Computed values

Within r2SCAN+D3(BJ), HfSnPt2Se8 in P2/m, #10 (-2.4% uniaxial strain along [100]) is found to have a unit-cell edge length a of 6.232 Å, a unit-cell edge length b of 3.778 Å, a lattice parameter c of 11.95 Å, a D_calc of 7.790 g/cm^3, an average nearest-neighbor distance ⟨dNN⟩ of 2.551 Å and a smallest first-neighbour distance of selenium of 2.515 Å. Within DFT (r2SCAN), IrNi2InB in P4/mmm is found to have a unit-cell edge length a of 3.946 Å, a lattice parameter c of 4.052 Å, a D_calc of 11.45 g/cm^3 and an average nearest-neighbor distance ⟨dNN⟩ of 2.147 Å. HfSeS in P3m1, #156 was studied in r2SCAN+D3(BJ), where its unit-cell edge length a equals 3.690 Å, its lattice parameter c equals 6.048 Å, its D_calc equals 6.742 g/cm^3, its average nearest-neighbor distance ⟨dNN⟩ equals 2.583 Å and its average distance d_avg from S to the 3 nearest atoms equals 2.541 Å. Within DFT (r2SCAN), L12 Fe3Ga in Pm-3m, #221 is found to have a unit-cell edge length a of 3.642 Å, a D_calc of 8.155 g/cm^3, an average nearest-neighbor distance ⟨dNN⟩ of 2.575 Å and an average distance d_avg from Fe to the 12 nearest atoms of 2.575 Å. In the lab, it shows a = 3.701 Å (diffraction). CdSnSeO6 in P312, #149 was studied in DFT (r2SCAN), where its unit-cell edge length a equals 5.121 Å, its lattice parameter c equals 4.806 Å, its D_calc equals 6.179 g/cm^3 and its average nearest-neighbor distance ⟨dNN⟩ equals 1.897 Å. Ti2CoAl3 in R-3m, #166 (at 8 GPa) was studied in DFT (r2SCAN), where its unit-cell edge length a equals 4.979 Å, its lattice parameter c equals 11.63 Å, its D_calc equals 4.699 g/cm^3, its average nearest-neighbor distance ⟨dNN⟩ equals 2.542 Å, its smallest first-neighbour distance of cobalt equals 2.414 Å and its largest Co–ligand distance in the first coordination shell equals 2.414 Å. Within hybrid DFT (HSE06), 2H-AuAlO2 in P63/mmc is found to have a unit-cell edge length a of 2.908 Å, a lattice parameter c of 12.14 Å, a D_calc of 9.560 g/cm^3 and an average nearest-neighbor distance ⟨dNN⟩ of 1.967 Å. beta-SrCN2 was studied in hybrid DFT (HSE06), where its unit-cell edge length a equals 3.986 Å, its lattice parameter c equals 15.09 Å, its D_calc equals 3.063 g/cm^3, its average nearest-neighbor distance ⟨dNN⟩ equals 1.580 Å, its smallest first-neighbour distance of carbon equals 1.228 Å and its largest C–ligand distance in the first coordination shell equals 1.228 Å. In experiments on SrCN2 (R-3m), a = 3.973, c = 15.028 Å (293 K, diffraction). Within hybrid DFT (HSE06), ordered Hg0.25Zn0.75S in Cm, #8 (at 1 GPa) is found to have a unit-cell edge length a of 14.47 Å, a unit-cell edge length b of 3.888 Å, a lattice parameter c of 6.764 Å, a D_calc of 5.170 g/cm^3, an average nearest-neighbor distance ⟨dNN⟩ of 2.364 Å and a smallest first-neighbour distance of mercury of 2.499 Å. LiCuGa2Se2S2 in C2, #5 (+1.2% biaxial strain in the (010) plane) was studied in hybrid DFT (HSE06), where its unit-cell edge length a equals 7.934 Å, its unit-cell edge length b equals 10.61 Å, its lattice parameter c equals 5.596 Å, its D_calc equals 4.236 g/cm^3, its average nearest-neighbor distance ⟨dNN⟩ equals 2.353 Å and its smallest first-neighbour distance of gallium equals 2.305 Å. Within DFT (r2SCAN), VRhSb in F-43m, #216 (at 5 GPa) is found to have a unit-cell edge length a of 5.985 Å, a D_calc of 8.539 g/cm^3, an average nearest-neighbor distance ⟨dNN⟩ of 2.592 Å, a smallest first-neighbour distance of vanadium of 2.592 Å, a largest V–ligand distance in the first coordination shell of 2.592 Å and a volume change of -2.976 %. stannite Cu2ZnSiTe4 in I-42m (+1.5% uniaxial strain along [110]) was studied in DFT (r2SCAN), where its unit-cell edge length a equals 6.023 Å, its lattice parameter c equals 11.80 Å, its D_calc equals 5.671 g/cm^3, its average nearest-neighbor distance ⟨dNN⟩ equals 2.574 Å, its smallest first-neighbour distance of zinc equals 2.674 Å and its largest Zn–ligand distance in the first coordination shell equals 2.691 Å. When unstrained Cu2ZnSiTe4 (stannite, I-42m) is measured, the density is 5.77 g/cm³ (300 K, X-ray). When unstrained Cu2ZnSiTe4 (tetragonal, I-42m) is measured, a = 5.961, c = 11.789 Å.